| crystal | space group | system | theory | remark | calculated energy gap [eV] | measured |
|---|---|---|---|---|---|---|
| C$_{7}$H$_{7}$ClN$_{2}$O | #2 | - | RS-DDH | - | 5.1 | - |
| Al$_{3}$As$_{2}$InSb$_{2}$ | #160 | -1.5% biaxial strain in the (0001) plane | mBEEF | - | 0.2 | - |
| HfO$_{3}$ | #63 | - | DD-RSH-CAM | - | 7.3 | - |
| In2NSb | R3m | - | MS2 | - | 0.0 | - |
| AgCu$_{2}$Ti | #25 | - | HSE03 | - | 0.0 | - |
| Co$_{2}$Pt$_{2}$Rh$_{3}$ | #12 | - | hybrid DFT (HSE06) | - | 0.0 | - |
| K$_{3}$O$_{4}$Sb | #218 | on the lattice of Ag3SbO4 | hybrid DFT (HSE06) | - | 5.0 | - |
| CoFe$_{3}$Ni$_{4}$ | #139 | on the lattice of CoPt4Fe3 | hybrid DFT (HSE06) | - | 0.0 | - |
| GePt$_{4}$Si$_{2}$SnZr$_{4}$ | #6 | +1.2% uniaxial strain along [001] | evGW@r2SCAN | - | 1.5 | - |
| As$_{4}$Bi$_{4}$GaIn$_{7}$ | #6 | - | hybrid DFT (HSE06) | - | 0.0 | - |
| Al$_{6}$CoNi$_{2}$Rh$_{3}$ | #6 | - | PBEsol+DMFT | - | 0.0 | - |
| C$_{6}$H$_{4}$BCl$_{3}$N$_{2}$Se | #12 | - | HSE06+D3(BJ) | - | 2.5 | - |
| monoclinic AlNbO4 | C2/m | +0.75% uniaxial strain along [010] | hybrid DFT (HSE06) | - | 5.2 | - |
| As$_{2}$GaIn | #26 | - | DFT (r2SCAN) | - | 0.3 | Ga0.5In0.5As (alloy, F-43m): band gap = 0.72 eV (polycrystal, 300 K, direct, n = 5e16 to 2.5e18 cm-3, photoconductivity) |
| Bi$_{4}$CaCs$_{4}$Mg$_{2}$Sr | #1 | - | hybrid DFT (HSE06) | - | 1.1 | - |
| wurtzite-stannite Cu$_{2}$GeHgS$_{4}$ | #31 | - | AK13 | - | 0.8 | band gap = 1.6 eV (high-temperature orthorhombic) |
| CrMo$_{6}$V | #65 | - | optB88-vdW | - | 0.0 | - |
| C40 NbSi$_{2}$ | #180 | +3% biaxial strain in the (10-10) plane | rSCAN | - | 0.0 | unstrained NbSi2 (P6222): band gap = 0 eV (a metal, no gap) |
| 1T-S$_{2}$Ti | - | +4.5% shear strain between [1-100] and [11-20] | GFN1-xTB (tight binding) | - | 0.0 | unstrained S2Ti (CdI2 type, P-3m1): band gap = 0.3 eV (single crystal) |
| Al$_{2}$Co$_{2}$CuTi | #38 | - | MS-B86bl | - | 0.0 | - |
| F$_{2}$O$_{6}$PtTe$_{2}$ | #147 | - | hybrid DFT (HSE06) | - | 0.0 | - |
| BaK$_{2}$MnO$_{8}$V$_{2}$ | #164 | - | AM05+U | - | 3.1 | - |
| CdO$_{4}$U | #65 | +2.4% uniaxial strain along [001] | HISS | - | 4.6 | - |
| FePtSe | P-3m1 | on the lattice of FeNiSe | HSE06+D3(BJ) | - | 0.0 | - |
| N$_{5}$NiZr$_{4}$ | #87 | - | hybrid DFT (HSE06) | - | 0.0 | - |
| HfO$_{16}$Ti$_{7}$ | #1 | +2% uniaxial strain along [001] | HSEsol | - | 3.9 | - |
| C$_{18}$H$_{4}$I$_{4}$N$_{4}$S$_{4}$ | #2 | at 2 GPa | HSE06+D3 | - | 2.1 | - |
| Au$_{3}$V | #139 | - | hybrid DFT (HSE06) | not the ground state | 0.0 | - |
| BaCaFeO$_{6}$Sr | #216 | - | hybrid DFT (HSE06) | - | 0.0 | - |
| AlAs$_{3}$BIn | #156 | P3m1 order with 50% unlike pairs | DFT-PBEsol | - | 0.0 | - |
| GeSi5 | P2/c | - | SCAN0 | - | 1.8 | - |
| Cu2CdGeS2Se2 | C2 | - | DFT (r2SCAN) | - | 0.4 | - |